rock-salt AlAs in Fm-3m by DFT-r2SCAN -> density 4.653 g/cm^3, nearest-neighbor distance averaged over all atoms 2.630 Å, unit cell dimension a 5.259 Å, shortest interatomic distance involving Al 2.630 Å; vs measured: AlAs (F-43m): density = 3.73 g/cm³ (300 K)
m-HfO2, (001) biaxial strain, ε = +2.4% by DFT-PBE (remark: doubtful) -> hole eff. mass (directional harmonic avg.) 2.417 m0
tetragonal Ba2HfS4 in I4/mmm, biaxially strained by +1.5% in the (100) plane, cell otherwise fixed by DFT-PBE (remark: doubtful) -> shortest Ba–X distance (X in the first shell) 3.151 Å
tetragonal SrCoNO2 in P4/mmm, +2.4% [110] uniaxial strain by DFT-PBEsol -> DOS near E_F (about ±0.2 eV) 0.733 states/eV per atom, largest local magnetic moment (spin contribution) 0.371 μB, strain energy 4.098 meV per atom, applied uniaxial stress (σ > 0 for tension) 5.206 GPa
monoclinic ordered HfGe0.5Si0.5O4 in Pm, strained +3% in shear between [001] and [010] by PET-OMat-S (machine-learned potential) -> strain energy 3.555 meV per atom, shear component of the stress tensor 3.523 GPa
monoclinic In2O3 in C2/m by DFT-PBEsol -> atomic volume 13 Å³ per atom; vs measured: In2O3 (R-3c): volume = 12.61 Å³/atom (diffraction)
KNaTaNbO6 in Pmmm by DFT-PBEsol -> lowest zone-center optical phonon frequency (negative if imaginary) -81.96 cm^-1
orthorhombic ordered Ge0.5Si0.5O2 in Fmmm, P = 4 GPa by DFT-PBEsol (remark: doubtful) -> hole eff. mass (directional harmonic avg.) 1.695 m0
trigonal ordered Ge0.25Si0.75 in P3m1 by GFN1-xTB (tight binding) -> atomic volume 23 Å³ per atom
cubic ScSn3Si4 in Pm-3m by GFN1-xTB (tight binding) -> atomic volume 18 Å³ per atom
monoclinic As2SeTe2 in C2/m by PBE+D3(BJ) -> E_f 0.0 eV atom⁻¹
Ga4P2AsSb in Cm by GFN1-xTB (tight binding) -> Debye temperature from elastic wave velocities 300.6 K